Simulation summary

2H-WS2 [P6_3/mmc]
functional: r²SCAN+D4
calculated minimum vertical gap between the valence and conduction bands: 1.89 eV
expt.: smallest direct gap 1.98 eV (300 K, A exciton transition energy, exciton binding not added)

tetragonal Mn2Co2PtSb2 [P-4m2]
functional: r2SCAN meta-GGA
calculated VBM–CBM gap: 0.00 eV

tetragonal SiOS3 [I-4], N_O
functional: r²SCAN+rVV10, against HSE06's band edges
donor depth below E_c: 2.75 eV
acceptor energy level E_A measured from the top of the valence band: 1.18 eV
distance of the deepest charge transition level from the closer band edge: 1.18 eV
photon energy at the acceptor emission maximum: 2.28 eV
classical carrier capture barrier ΔE_b: 4.13 eV

monoclinic Pb2MgSe3 [P2_1/m]
functional: r²SCAN+rVV10
calculated VBM–CBM gap: 0.91 eV

tetragonal Pt3Sn5 [I4/m]
functional: r2SCAN meta-GGA
B_0: 103 GPa

tetragonal KCu6O8 [I4/mmm]
functional: r2SCAN meta-GGA
magnetic moment per atom: 0.00 Bohr magnetons per atom

tetragonal Ta2NbAu2 [I4/mmm]
functional: r2SCAN meta-GGA
shear elastic modulus: 71 GPa
Young's modulus E: 190 GPa

orthorhombic WMo2Ni3Pd3(001) surface [Ama2], ISPIN = 1
functional: r2SCAN meta-GGA
γ_surf: 2.56 J m⁻²

tetragonal PbLa2S4 [I-42d]
functional: r2SCAN meta-GGA
theoretical density: 5.95 g/cm³
energy relative to competing phases: 14 meV per atom
cohesive energy E_c: 5.19 eV/atom

orthorhombic MgSn2O3 [Pnma]
functional: r2SCAN meta-GGA
theoretical density: 5.47 g/cm³
energy relative to competing phases: 98 meV per atom
cohesive energy E_c: 4.60 eV/atom

orthorhombic RbLi6(BO3)2F [Pnma]
functional: r2SCAN meta-GGA
V/N: 10.7 Å3/atom
expt.: volume 10.66 Å³/atom (296 K, diffraction)

LiNi2Ga3 [P4/mmm], (110) surface, no spin
functional: r2SCAN meta-GGA
γ_surf: 0.91 J m⁻²

monoclinic CsLaCu2OI4(001) surface [P2/m]
functional: GGA-PBEsol
γ_surf: 0.03 J m⁻²

rhombohedral CaSe [R-3m]
functional: r2SCAN meta-GGA
B_0: 52 GPa
expt.: CaSe (Fm-3m): bulk modulus 51 GPa

tetragonal CsGaGe4Se10 [I-4]
functional: evGW0
calculated VBM–CBM gap: 3.69 eV

NiAs-type PtBi [P63/mmc]
functional: r²SCAN+rVV10
heat of formation: -0.27 eV/atom

RbBa3Zr4O12 [Im-3m]
functional: r2SCAN meta-GGA
theoretical density: 5.86 g/cm³
energy relative to competing phases: 34 meV per atom
cohesive energy E_c: 6.53 eV/atom
DOS at the Fermi level: 0.33 per eV per atom

tetragonal Na3SeF [P4/mbm]
functional: the study of doping limits (r²SCAN, against HSE06's band edges)
p-type pinning energy relative to the VBM: -0.09 eV
n-type doping limit below the conduction band minimum: 0.12 eV
larger of the doping-limit offsets E_C − E_lim(n) and E_lim(p) − E_V: 0.12 eV

monoclinic Zr3O3N2 [C2]
functional: r2SCAN meta-GGA
theoretical density: 5.03 g/cm³
energy relative to competing phases: 61 meV per atom
cohesive energy E_c: 7.25 eV/atom

hexagonal CoAl3(20-21) surface [P6_3/mmc], ISPIN = 1
functional: r2SCAN meta-GGA
vacuum work function: 4.09 eV

monoclinic AgMgIn2V3O12 [C2/c]
functional: GGA-PBEsol
shear elastic modulus: 28 GPa
Young's modulus E: 76 GPa

rhombohedral Zr5C3N2 [R-3m]
functional: r2SCAN meta-GGA
heat of formation: -1.43 eV/atom

orthorhombic MnPd2 [Pnma]
functional: r2SCAN meta-GGA
heat of formation: -0.46 eV/atom

Sr3Ga3Sn2TaO14 [P321]
functional: HSE06 hybrid DFT
calculated VBM–CBM gap: 4.49 eV

orthorhombic TiMoAl2Si2 [Amm2]
functional: r2SCAN meta-GGA
V/N: 14.6 Å3/atom

trigonal CsLuZn2Te4(01-12) surface [P-3m1]
functional: HSE06, as a correction to r²SCAN+rVV10
ionization energy (HSE06): 4.57 eV
hybrid-functional (HSE06) electron affinity at the most stable facet: 2.81 eV

hexagonal Mg3In2Cl8 [P6_3mc]
functional: HSE06 hybrid DFT
magnetic moment per atom: 0.00 Bohr magnetons per atom

trigonal ScSiTe [P-3m1]
functional: r2SCAN meta-GGA
heat of formation: -0.76 eV/atom

K2MgSiO4 [Pca21]
functional: HSE06 hybrid DFT
calculated minimum vertical gap between the valence and conduction bands: 5.88 eV

monoclinic BaMo3O10 [P2_1/c]
functional: r2SCAN meta-GGA
V/N: 13.9 Å3/atom

Na2Ni2Mo3O12 [Pna21]
functional: r²SCAN+U
remark: the magnetic order is undecided
magnetic moment per atom: 0.00 Bohr magnetons per atom

RhTa7Nb7ReO40 [P1]
functional: r²SCANh
heat of formation: -2.70 eV/atom